- Zr<sub>2</sub>Ta<sub>4</sub>Al<sub>7</sub> (R-3m), (0001) surface plane, slab: large: r2SCAN H adsorption energy (r2SCAN) -0.47 eV
- Be<sub>2</sub>AlSbTe<sub>2</sub> (Cc), (33-1) surface plane: r²SCAN+rVV10 surface energy 0.66 J/m2
- TiO2 (P321): PBEsol mean atomic volume 10.1 A^3/atom; vs measured: TiO2 (P42/mnm): volume = 10.41 Å³/atom (diffraction)
- hcp Cd, (0001) surface plane: r2SCAN surface energy 0.30 J/m2; vs measured: Cd (phase not stated): mean surface energy = 0.67 J/m² (573 K)
- BaInI3 (P21/c): HSE06 computed smallest direct gap 2.74 eV
- YPdSb (P6<sub>3</sub>mc), (10-12) surface plane: r2SCAN (remark: on the Sb side of (10−12), next to Pd and Y) E<sub>ads</sub>(dissociated H<sub>2</sub>, adjacent fragments, r2SCAN) -0.47 eV
- Sr<sub>15</sub>Co<sub>2</sub>Sc<sub>2</sub>Ti<sub>6</sub>O<sub>35</sub> (P-1): r2SCAN E<sub>hull</sub> (compound itself excluded from the hull) 11 meV per atom
- HfBe2 (P6/mmm): r2SCAN net spin moment 0.00 Bohr magnetons per atom
- In2SeS (R3m): r²SCAN+rVV10 elastic shear modulus 16 GPa, elastic modulus 41 GPa
- MoO<sub>2</sub> (I4<sub>1</sub>/a): r2SCAN mean atomic volume 11.0 A^3/atom; vs measured: MoO2 (P21/c): volume = 10.83 Å³/atom (diffraction)
- YThSi<sub>2</sub> (P2<sub>1</sub>/m), (210) surface plane: r2SCAN ΔE<sub>ads</sub> of undissociated N<sub>2</sub> at the r²SCAN level -1.26 eV
- Hf<sub>2</sub>ZrGe<sub>2</sub>C<sub>2</sub> (P-3m1): r2SCAN mean atomic volume 15.2 A^3/atom
- Ni2Cu49Ge6 (Cm): PBEsol mean atomic volume 11.7 A^3/atom
- PbBi<sub>6</sub>O<sub>8</sub>(SO<sub>4</sub>)<sub>3</sub> (P-1): r2SCAN mean atomic volume 13.1 A^3/atom
- V<sub>2</sub>O<sub>5</sub> (P4/n): r2SCAN elastic shear modulus 30 GPa, elastic modulus 69 GPa
- Sc<sub>2</sub>HfN (P3m1): r2SCAN (remark: the magnetic order is undecided) maximum on-site magnetic moment 0.48 Bohr magnetons, saturation magnetic polarisation J<sub>s</sub> 0.08 T, magnitude of the spin polarization at the Fermi level 9 %, ferromagnetic stabilization energy relative to the lowest competing magnetic order 8.4 meV per magnetic atom
- Hf<sub>2</sub>ZrO<sub>6</sub> (P2<sub>1</sub>/c), oxygen monovacancy (V<sub>O</sub>): r²SCAN, against HSE06's band edges donor level below the CBM 1.40 eV, deepest defect level measured from the nearest band edge 2.01 eV
- BaSr<sub>2</sub>VO<sub>5</sub> (I4/mcm): HSE06 computed smallest direct gap 2.57 eV
- Zn<sub>16</sub>ReP<sub>7</sub>N<sub>24</sub> (P1): r²SCANh computed band-gap energy 1.79 eV
- PdP<sub>4</sub>F<sub>12</sub> (I-43m): HSE06 computed smallest direct gap 5.99 eV
- NaMgSCl (Pnma), (102) surface plane: r2SCAN surface energy 0.39 J/m2
- Ba4Sr4Y4Al3SiO17N2F (Pm): r2SCAN net spin moment 0.00 Bohr magnetons per atom
- Ti5N4 (I4/m): PBEsol e-ph-limited resistivity at 300 K, minimised over current direction 38.26 μΩ-cm, resistivity anisotropy ρ<sub>max</sub>/ρ<sub>min</sub> 1.01, ρ<sub>ph</sub>(77 K) from Ziman's resistivity formula 2.09 μΩ-cm, phonon-limited TCR at 300 K 0.476 % per K, electron mean free time in the Drude model at 300 K 8.4 fs, plasma frequency (PBEsol) 3.88 eV
- W2Ru5GeB2 (P4/mbm): r2SCAN elastic shear modulus 181 GPa, elastic modulus 458 GPa
- PbCoMnF6 (R3), (02-21) surface: r2SCAN surface energy 0.49 J/m2
- CuCd<sub>2</sub>AlTe<sub>4</sub> (I-4): r²SCAN+rVV10 ρ<sub>calc</sub> 5.61 g/cc, E<sub>hull</sub> (compound itself excluded from the hull) 3 meV per atom, cohesion energy 3.02 eV/atom
- Li2Nb4O11 (C2/c): r2SCAN depth of the in-gap state of the self-trapped hole 1.88 eV, E<sub>ST</sub>(h⁺) 0.63 eV
- Mo2O3 (R-3c): r²SCAN+U ρ<sub>calc</sub> 6.62 g/cc, E<sub>hull</sub> (compound itself excluded from the hull) -79 meV per atom
- Mn<sub>2</sub>Sc<sub>3</sub>AlO<sub>8</sub> (P4<sub>3</sub>32): HSE06, on the structure from r²SCAN+U high-frequency relative permittivity 3.72
- AgF (Cmcm): HSE06 computed band-gap energy 1.04 eV; vs measured: AgF (Fm-3m): band gap = 2.8 eV
- ZnPdO<sub>3</sub> (R-3): HSE06 net spin moment 0.00 Bohr magnetons per atom
- RhPdAuIn2 (Cmmm), (110) surface: r2SCAN vacuum work function 4.43 eV